DFT results

trigonal CdZnSSe (P3m1), -2.4% biaxial strain in the (0001) plane by r²SCAN (remark: without LO-TO splitting) → top optical phonon 340 cm-1
trigonal CrCdInF₆ (P312), on the lattice of MoCdInF6 by r²SCAN → lowest optical phonon at the zone centre (negative if imaginary) 39.31 cm⁻¹
tetragonal Hf₃ZrCN₂ (I4mm) by r2SCAN+rVV10 → energy of formation -1.5 eV/atom
Y2Fe2Ga (Immm), on the lattice of Y2Ru2Ga by GGA-PBEsol → net moment 0.4 μB/atom
orthorhombic Na₂CuBi (Cmcm) by r²SCAN → transverse speed of sound in a polycrystal 1.663 km/s, elastic Debye temperature 186.9 K
orthorhombic Cs₂CaSe₂ (Ibam) by GGA-PBEsol → energy of formation -1.4 eV/atom
EuGe2-type barium silicide, -1.5% biaxial strain in the (0001) plane by HSE → density of states within about 0.2 eV of the Fermi level 0.198 states/eV per atom, mean Fermi velocity 6.221 10⁵ m/s, energy relative to the unstrained cell 5.319 meV/atom, mean in-plane stress, positive in tension -2.283 GPa
rhombohedral GaAl₂BP₄ (R3m), on the lattice of GaAl2BAs4 by LDA → computed band gap 0.8 eV
trigonal lithium metaniobate, +1% biaxial strain in the (11-20) plane by DD-r2SCANH → computed smallest direct gap 5.829 eV; vs experiment: unstrained LiNbO3 (R3c): smallest direct gap = 4.3 eV (single crystal, 298 K, direct transition)
trigonal Hg₃Zn₃SeTe₅ (P3m1) by GGA-PBEsol → elastic constant C44 14.80 GPa, Poisson's ratio (Hill average) 0.336, longitudinal speed of sound in a polycrystal 3.127 km/s, transverse speed of sound in a polycrystal 1.554 km/s, elastic Debye temperature 166.7 K
Hf4Al2CB (P-3m1) by optB86b-vdW → volume 17 Å³/atom
delafossite CuAlO2 (R-3m), +3% biaxial strain in the (10-10) plane, other dimensions held by r²SCAN → computed band gap 1.8 eV
tetragonal MgGa₂PbN₄ (I-42m) by r²SCAN → volume 13 Å³/atom
NaCl-type thallium monobromide by optB88-vdW → volume 37 Å³/atom; vs experiment: TlBr (Pm-3m): volume = 31.52 Å³/atom (diffraction)
tetragonal YPtInAl₄ (P4/mmm) by MS-B86bl → energy of formation -0.6 eV/atom
tetragonal Pd₄Au₄Ge (I4/mmm) by GAM → energy of formation -0.2 eV/atom